Calculated properties

PBEsol predicts that Zn₄SeTe₃ in Cmmm has an elastic Debye temperature θD of 227.7 K.
HSE06 gives Ti₂NiAl₃ in R3̄m a near-Fermi-level density of states (DOS, window half-width ≈ 0.2 eV) of 0.575 states/eV per atom, a GH of 102.8 GPa, a Young's modulus E in the Hill approximation of 247.3 GPa, a single-crystal elastic constant C11 of 270.8 GPa, a single-crystal elastic constant C12 of 52.65 GPa and a single-crystal elastic constant C13 of 78.22 GPa.
HSE06 predicts that TiMoCu4Ag2 in P-4m2 has an enthalpy of formation of 0.40 eV/atom.
HSE06 predicts that cubic double perovskite strontium aluminum niobate (+3.6% uniaxial strain parallel to [111]) (remark: doubtful: the result may have an error that comes from the set-up or the analysis) has a hole effective mass (harmonic mean over directions) of 1.154 m0.
LDA predicts that an ultrathin sheet of SnZnSe₂ (both in-plane lattice constants changed by +1.2%) (remark: doubtful) has an electron affinity of 4.57 eV.
SevenNet-l3i5 (machine-learned potential) predicts that BaIrAlO₆ in P3̄1m has a mean atomic volume of 14.8 Å^3/atom.
r2SCAN predicts that PdCrTe₄ in P2/m (remark: doubtful: it includes the strain energy of another functional's geometry) has an enthalpy of formation of -0.35 eV/atom.
r2SCAN predicts that Ga4Al3Sb3As4 in Imm2 has an enthalpy of formation of -0.38 eV/atom.
PBEsol+D3 gives Ga₂TeSe in P3m1 an enthalpy of formation of -0.41 eV/atom.
WC predicts that Mg2LuSbO6 in R3 (on the lattice of Mg2ScSbO6) has a CBM effective mass of 0.39 m0.
vdW-DF3-opt2 predicts that cubic perovskite BaNbO₃ in Pm3̄m has a mean atomic volume of 13.8 Å^3/atom. Experiment gives it a volume of 13.18 Å³/atom (diffraction).
LAK gives RuCo₄Al₅ in Cmmm a near-Fermi-level density of states (DOS, window half-width ≈ 0.2 eV) of 0.199 states/eV per atom.
AM05 gives MgCd₂ZnTe₄ in P4̄2m (remark: without LO-TO splitting) a highest Γ-point phonon frequency of 260 cm-1.
HSE06 predicts that SrPtGa₂Si in I4mm has a near-Fermi-level density of states (DOS, window half-width ≈ 0.2 eV) of 0.316 states/eV per atom.
SevenNet-l3i5 (machine-learned potential) gives VSn₂ in P6₄22 a mean atomic volume of 20.7 Å^3/atom. Experiment gives VSn2 (Fddd) a volume of 20.24 Å³/atom (diffraction).
HSE06+D3(BJ) predicts that CH₇P₇O₄ in Pc (at 1.5 gigapascals) has a computed band gap of 1.87 eV.
r2SCAN predicts that LiCd2GaS4 in I-42m has an enthalpy of formation of -1.00 eV/atom.
r2SCAN predicts that Mg₆SnO₈ in Fm3̄m (+0.75% (001) biaxial strain) (remark: doubtful) has a hole effective mass (harmonic mean over directions) of 1.577 m0.
HSE12s predicts that RhNi₂Cu₂Al₅ in P4mm (-0.5% (001) biaxial strain) has a computed band gap of 0.00 eV.
TPSS predicts that cubic perovskite SrNbO3 in Pm-3m has a near-Fermi-level density of states (DOS, window half-width ≈ 0.2 eV) of 0.241 states/eV per atom.
HSE06 gives Ti₃SiO in Cmcm a mean atomic volume of 12.8 Å^3/atom.
AM05 gives Ba₃Sc₂O₇ in I4/mmm (remark: doubtful: the average over energy may be far from the value at the Fermi level itself, and can even change the other way) a near-Fermi-level density of states (DOS, window half-width ≈ 0.4 eV) of 0.951 states/eV per atom.
r2SCAN predicts that BeMgGe₂As₄ in I4̄2m has a ρ of 4.495 g/cm^3, a mean nearest-neighbor separation of 2.345 Å, a lattice parameter a of 5.628 Å, a c-axis lattice parameter of 11.15 Å and an average Mg-site bond length (4 nearest neighbors) of 2.539 Å.
WC gives α-calcium fluoride (+0.5% uniaxial strain parallel to [111]) a CBM effective mass of 0.55 m0.
PBEsol gives Li₂HgSiSTe₃ in Cm a mean atomic volume of 27.0 Å^3/atom.
PET-MAD-S 1.6 (machine-learned potential) predicts that GaAlPAs in P3m1 (+1.5% (0001) biaxial strain) has a strain energy of 5.198 meV per atom and an average of the two in-plane principal stresses (tension taken as positive) of 2.496 GPa.
r2SCAN gives In5AsSb4 in R3m a mean atomic volume of 33.9 Å^3/atom.
GLLB-SC gives C8H6BrN in P-1 a CBM effective mass of 4.59 m0.
r2SCAN gives RuFeP₂ in P2₁/m (remark: doubtful: it includes the strain energy of another functional's geometry) an enthalpy of formation of -0.50 eV/atom.
PBEsol+SOC predicts that CrCu₂ZnN in P4/mmm (-4.5% (001) biaxial strain) has a near-Fermi-level density of states (DOS, window half-width ≈ 0.2 eV) of 0.511 states/eV per atom, a maximum atom-resolved spin moment of 1.232 Bohr magnetons and a largest absolute orbital contribution to an atom's magnetic moment of 0.008 Bohr magnetons.
LDA predicts that neptunium disilicide in C2/c (+1.5% (001) biaxial strain) has a near-Fermi-level density of states (DOS, window half-width ≈ 0.4 eV) of 1.963 states/eV per atom.
rev-vdW-DF2 predicts that SnC₆Si in Amm2 (+1% uniaxial strain parallel to [010]) (remark: doubtful: the k-mesh, or the interpolation on it, may be too coarse) has an optical reflectivity at a wavelength of 589 nm of 19.00 %, a refractive index at a wavelength of 589 nm of 2.150 and a k at 589 nm of 0.833.